CsGeSbBr6 in P312
functional: PBEsol
remark: without LO-TO splitting
top zone-centre optical mode: 192 cm-1

SnZr₅Sb₂ in C2/c, neutral Zr monovacancy (site 1 of 3), supercell size: 32 atoms, reference: pure elements
functional: PBEsol
energy of formation: 1.90 eV

Pt₂La₂Ca in P4/mbm, neutral La monovacancy, supercell of 30 atoms
functional: OFR2
DOS near EF (about ±0.4 eV): 0.741 states/eV per atom

MoTi₂C₂Si in P-6m2
functional: r²SCAN
DOS near EF (about ±0.4 eV): 0.402 states/eV per atom

AuAlGeSe4 in C2
functional: r²SCAN+D3(BJ)
hole eff. mass (directional harmonic avg.): 1.272 m0

C40 tungsten disilicide, substitutional Sr on the W site, 1 out of 9
functional: HSE06
calculated HOMO-LUMO gap: 0.000 eV

Y3Fe2Co6Ni in C2/m, neutral Fe vacancy, 36-atom cell, from the pure elements
functional: r²SCAN+rVV10
remark: doubtful: it includes the strain energy of another functional's geometry
energy of formation: 1.23 eV

LaY2In in I-4m2, (100) surface, 4.8 Å film
functional: r²SCAN+SOC
DOS near EF (about ±0.2 eV): 1.332 states/eV per atom

Al₂AuZr₂ in C2/m, substitutional Cd on the Au site, 1 out of 6
functional: HISS
DOS near EF (about ±0.4 eV): 0.388 states/eV per atom

Ni2In2Bi in P3m1, (11-20) surface, 8.8 Å film
functional: PBEsol
electron work function: 4.16 eV

BeCdHg2Te4 in I-4
functional: HSE06
mixing energy relative to BeCd₃Te₄ and BeHg₃Te₄ in the I-42m structure: 1.086 meV per atom

SnTi₆Sb₂ in P-62m
functional: r²SCAN+SOC
remark: doubtful: it includes the strain energy of another functional's geometry
E_form: -0.43 eV/atom

In3Al2N4As in Cm, B substituting for Al (next to 1 N), 1 in 6
functional: r²SCAN
unit-cell parameter a: 6.059 Å
lattice parameter b: 3.499 Å
unit cell dimension c: 14.47 Å
mean dopant–nearest-neighbour distance: 1.535 Å
volumetric strain based on volume per atom: -2.927 %

NbTaC(11-20) slab in P3m1, t_film = 7.8 Å
functional: PBEsol
calculated band gap: 0.00 eV

Al₆NiCo(11-20) slab in R3m, t_film = 6.9 Å
functional: PBEsol
surface energy per unit area: 1.32 J/m2

PtHgCl₆ in C2/m, freestanding sheet, thickness of 2 layers
functional: HSE06+D3
average nearest-neighbor distance: 2.349 Å
thickness between the outermost atoms: 8.633 Å
mean interlayer spacing ⟨d⟩: 5.379 Å

Ni₃GeSe₄ in I-42m, neutral Se-on-Ge antisite defect, supercell size: 32 atoms, reference: pure elements
functional: HSE06
remark: doubtful: it includes the strain energy of another functional's geometry
energy of formation: 1.40 eV

CdMnMg₂S₂Te₂ in Cm
functional: PBEsol
V/N: 27.2 Å³/atom

nickel diantimonide (NiSb₂) in Pa-3
functional: r²SCAN+rVV10
V/N: 20.3 Å³/atom
measured: NiSb2 (Pnnm): volume 19.00 Å³/atom (diffraction)

Cu₄AuSi in C2/m, neutral Si-on-Au antisite defect, supercell size: 24 atoms, reference: pure elements
functional: r²SCAN
energy of formation: 0.14 eV

Rh₂FeGe in I4/mmm
functional: PBEsol
E_form: -0.33 eV/atom

vacancy-ordered double perovskite Rb2TeI6 in P4/mnc, neutral I vacancy (3-fold site), 36-atom cell, from the pure elements
functional: LDA
remark: doubtful: it includes the strain energy of another functional's geometry
energy of formation: 1.66 eV

LuCu2Si2 in I4/mmm, (100) surface, 5.8 Å film
functional: SevenNet-l3i5 (machine-learned potential)
surface energy per unit area: 1.52 J/m2

Ti3Mo3Ge2Si in P31m
functional: r²SCAN
DOS near EF (about ±0.4 eV): 0.732 states/eV per atom

NpSe₃ in P2₁/m, freestanding sheet, thickness of 2 layers
functional: rVV10
cleavage energy Ecl: 0.37 J/m2

L12 Ir₃Ta, substitutional Bi on the Ta site, 1 out of 8
functional: optB86b-vdW
DOS near EF (about ±0.4 eV): 0.459 states/eV per atom

GaNiRh₂Sc₄ in R-3m
functional: PBEsol
bulk modulus: 125 GPa

AlSc₂N₃(100) slab in P2₁/m, t_film = 5.3 Å
functional: r²SCAN
surface energy per unit area: 3.68 J/m2

gallium phosphide (GaP) in R-3m, neutral Ga monovacancy, P-rich case, periodic cell with 28 atoms
functional: SevenNet-0 (machine-learned potential)
energy of formation: 1.04 eV

NiZr₄S₈ in C2/m
functional: PBEsol
V/N: 19.2 Å³/atom

MnCa₂Br₆, freestanding sheet
functional: r²SCAN
E_vac − E_CBM: 3.65 eV

Hf4ZnSnN2 in P-6m2, S substituting for N, 1 in 8
functional: r²SCAN
unit-cell parameter a: 3.274 Å
unit cell dimension c: 14.11 Å
mean dopant–neighbour distance over the 6 closest atoms: 2.407 Å
volumetric strain based on volume per atom: 2.545 %